Calculated properties

PBE predicts that LiNbO3-type FeScO3 has a maximum magnetic moment on an individual atom of 3.47 μB, a Js of 0.00 T and a min(E_non-FM) − EFM of -346 meV per magnetic atom. In the lab, it shows an ordered moment of 3.71 μB (for Fe, 5 K, neutron powder diffraction).

r2SCAN+rVV10 predicts that orthorhombic BaCu3O4 (Cmmm) has a maximum magnetic moment on an individual atom of 0.57 μB and a Js of 0.00 T.

r2SCAN+U predicts that monoclinic YFe2AsF4 (C2/m) has a maximum magnetic moment on an individual atom of 3.17 μB, a Js of 0.00 T and a min(E_non-FM) − EFM of -110 meV per magnetic atom.

r²SCAN predicts that LiCrVO4 (Imma) has a maximum magnetic moment on an individual atom of 2.33 μB and a Js of 0.00 T.

r2SCAN+U+rVV10 gives NiPdCl4 (P21/m) a maximum magnetic moment on an individual atom of 1.66 μB and a Js of 0.17 T.

r²SCAN gives orthorhombic Cu2MnFeS4 (Pmn2_1) a maximum magnetic moment on an individual atom of 3.87 μB, a Js of 0.01 T, a magnitude of the spin polarization at the Fermi level of 9 % and a min(E_non-FM) − EFM of -168.5 meV per magnetic atom.

r2SCAN+U gives monoclinic Y2Mn4O7 (C2/m) a maximum magnetic moment on an individual atom of 4.17 μB, a Js of 0.00 T and a min(E_non-FM) − EFM of -40 meV per magnetic atom.

r2SCAN+U gives orthorhombic CrGeO4 (Pmn2_1) (remark: the magnetic order is undecided) a maximum magnetic moment on an individual atom of 1.89 μB, a Js of 0.41 T, a magnitude of the spin polarization at the Fermi level of 100 % and a min(E_non-FM) − EFM of 1 meV per magnetic atom.

r²SCAN predicts that Cu3Fe5S9 (P1) has a maximum magnetic moment on an individual atom of 3.38 μB, a Js of 0.00 T and a min(E_non-FM) − EFM of -413 meV per magnetic atom.

r2SCAN+U predicts that tetragonal FeSnO2F2 (I4_1md) has a maximum magnetic moment on an individual atom of 3.47 μB, a Js of 0.00 T and a min(E_non-FM) − EFM of -2.6 meV per magnetic atom.

PBE predicts that double perovskite Sr2FeSbO6 (P2_1/c) has a maximum magnetic moment on an individual atom of 3.71 μB, a Js of 0.00 T and a min(E_non-FM) − EFM of -96 meV per magnetic atom.

r²SCAN gives monoclinic MnFeP2 (P2_1/m) a maximum magnetic moment on an individual atom of 2.16 μB, a Js of 0.00 T, a magnitude of the spin polarization at the Fermi level of 0.0 % and a min(E_non-FM) − EFM of -75.2 meV per magnetic atom.

r²SCAN predicts that orthorhombic Ni2RuSe6 (Pca2_1) has a maximum magnetic moment on an individual atom of 1.22 μB, a Js of 0.00 T and a magnitude of the spin polarization at the Fermi level of 0.0 %.

r2SCAN+U predicts that rhombohedral Ca4NiO5 (R-3m) (remark: the magnetic order is undecided) has a maximum magnetic moment on an individual atom of 1.70 μB, a Js of 0.18 T and a min(E_non-FM) − EFM of 0.0 meV per magnetic atom.

PBE predicts that ScFe2Sn2 (Pbcm) has a maximum magnetic moment on an individual atom of 2.25 μB, a Js of 0.00 T and a min(E_non-FM) − EFM of -79 meV per magnetic atom.

r²SCAN gives WB6 (Pm-3m) a maximum magnetic moment on an individual atom of 2.89 μB, a Js of 0.60 T, a magnitude of the spin polarization at the Fermi level of 64 % and a min(E_non-FM) − EFM of 8 meV per magnetic atom.

r²SCAN predicts that monoclinic Li3Mn2BeP3 (Cm) has a maximum magnetic moment on an individual atom of 3.73 μB, a Js of 0.00 T and a min(E_non-FM) − EFM of -563 meV per magnetic atom.

r²SCAN predicts that tetragonal LaMn2As2 (I4/mmm) has a maximum magnetic moment on an individual atom of 3.77 μB, a Js of 0.00 T, a magnitude of the spin polarization at the Fermi level of 0.0 % and a min(E_non-FM) − EFM of -239.7 meV per magnetic atom.

r2SCAN+U+rVV10 predicts that V2Br5Cl (Fdd2) has a maximum magnetic moment on an individual atom of 1.82 μB, a Js of 0.00 T and a min(E_non-FM) − EFM of -2 meV per magnetic atom.

r2SCAN+U gives monoclinic Ba2CeReO6 (C2/m) a maximum magnetic moment on an individual atom of 1.24 μB, a Js of 0.00 T and a min(E_non-FM) − EFM of -50 meV per magnetic atom.

r²SCAN predicts that LaYFe4 (F-43m) has a maximum magnetic moment on an individual atom of 2.63 μB, a Js of 0.91 T, a magnitude of the spin polarization at the Fermi level of 78 % and a min(E_non-FM) − EFM of 58 meV per magnetic atom.

r2SCAN+U predicts that SrMnRhO6 (P312) has a maximum magnetic moment on an individual atom of 2.55 μB and a Js of 0.00 T.

r²SCAN gives monoclinic RbMn2I3Br2 (C2) a maximum magnetic moment on an individual atom of 4.27 μB, a Js of 0.00 T and a min(E_non-FM) − EFM of -37 meV per magnetic atom.

r²SCAN predicts that tetragonal La2MnP2F2 (P-4m2) has a maximum magnetic moment on an individual atom of 3.88 μB, a Js of 0.00 T and a min(E_non-FM) − EFM of -151 meV per magnetic atom.

r2SCAN+rVV10 predicts that triclinic manganese tribromide (P-1) has a maximum magnetic moment on an individual atom of 3.73 μB, a Js of 0.00 T and a min(E_non-FM) − EFM of -25 meV per magnetic atom.

r2SCAN+rVV10 predicts that tetragonal CsMnTe2 (I-4m2) has a maximum magnetic moment on an individual atom of 4.15 μB, a Js of 0.32 T, a magnitude of the spin polarization at the Fermi level of 100 % and a min(E_non-FM) − EFM of 21 meV per magnetic atom.

r2SCAN+rVV10 predicts that rhombohedral tricobalt tellurate (R3) (remark: the magnetic order is undecided) has a maximum magnetic moment on an individual atom of 2.54 μB, a Js of 0.33 T and a min(E_non-FM) − EFM of -18 meV per magnetic atom. Experiment gives Co3TeO6 (R3) an ordered moment of 2.87 μB (for Co, 1.5 K, neutron powder diffraction).

HSE06 gives orthorhombic LiFeF4 (Pbcn) a maximum magnetic moment on an individual atom of 4.06 μB, a Js of 0.00 T and a min(E_non-FM) − EFM of -47 meV per magnetic atom.

r2SCAN+rVV10 predicts that orthorhombic KMnHO (Pca2_1) has a maximum magnetic moment on an individual atom of 3.45 μB, a Js of 0.00 T and a min(E_non-FM) − EFM of -205 meV per magnetic atom.

r²SCAN predicts that tetragonal LiMn2C2 (I4/mmm) (remark: the magnetic order is undecided) has a maximum magnetic moment on an individual atom of 1.58 μB, a Js of 0.63 T, a magnitude of the spin polarization at the Fermi level of 31 % and a min(E_non-FM) − EFM of 4 meV per magnetic atom.

r²SCAN predicts that tetragonal K3CrH5 (P4/mmm) has a maximum magnetic moment on an individual atom of 2.57 μB, a Js of 0.00 T and a min(E_non-FM) − EFM of -15.7 meV per magnetic atom.

r²SCAN predicts that Gd2O2Te (I4/mmm) has a maximum magnetic moment on an individual atom of 6.85 μB, a Js of 0.00 T and a min(E_non-FM) − EFM of -5 meV per magnetic atom.